Computed values

ordered Sn0.5Ge0.5Bi2Te4, 2D form, +1.5% uniaxial strain in its plane, at right angles to a shortest lattice vector by rev-vdW-DF2 -> ionization potential 5.1 eV
1T-niobium diselenide in P-3m1 by PBE+D3(BJ) -> mean atomic volume 21 Å^3/atom [experiment: NbSe2 (P-6m2): volume = 21.56 Å³/atom (diffraction)]
HAlO2 in Pa-3, +1.6% uniaxial strain along [001] by PBEsol -> mean atomic volume 7 Å^3/atom [experiment: unstrained HAlO2 (Pnma): volume = 7.37 Å³/atom (diffraction)]
ordered Ge0.25Si0.75O2 in Pmmm, -1.5% uniaxial strain along [001], other dimensions held by PBEsol -> conduction-band effective mass 0.44 m_0
Hf2SnSiO8 in Imm2 by RPBE (remark: doubtful: it includes the strain energy of another functional's geometry) -> E_f -2.5 eV/atom
Li2Mn3TaO8 in R-3m by PBE+U -> total magnetic moment per atom 0.0 Bohr magnetons per atom
Na3Cu5O4 in Cm, -0.8% biaxial strain in the (001) plane by HSEsol -> calculated direct band gap 2.222 eV
Pb2HfTiO6 in R3m by PBEsol (remark: without LO-TO splitting) -> top zone-centre optical mode 802 cm-1
ordered Ge0.125Si0.875C in P3m1, -2.25% uniaxial strain along [0001], other dimensions held by PBE -> calculated direct band gap 3.265 eV
niobium disulphide, 2D form by WC (remark: without LO-TO splitting) -> top zone-centre optical mode 400 cm-1
Mg3InGaO6 in R3m, -4.5% uniaxial strain along [0001], other dimensions held by PBE -> calculated band gap 2.1 eV
HfBiCl, 2D form, +1% biaxial strain in its plane by PBE -> DOS within ~0.2 eV of EF 0.595 states/eV per atom, strain energy per atom 1.715 meV atom⁻¹, mean in-plane 2D stress (positive = tensile) 0.987 N/m
AlGa2N3 in Cmc2_1, +3.6% uniaxial strain along [010] by PET-OMat-S+D3(BJ) (machine-learned potential) -> mean atomic volume 11 Å^3/atom
ordered MgSe0.4Te0.6 in C2/m by PBE -> E_f -1.0 eV/atom
ordered Mg0.5Zn0.5Te in P3m1 by PBEsol (remark: without LO-TO splitting) -> top zone-centre optical mode 290 cm-1
3R-molybdenum disulphide in R3m by PBE+D3(BJ) -> bulk modulus B 63 GPa [experiment: bulk modulus = 49 GPa (3-layer polytype, powder, 300 K, synchrotron X-ray diffraction)]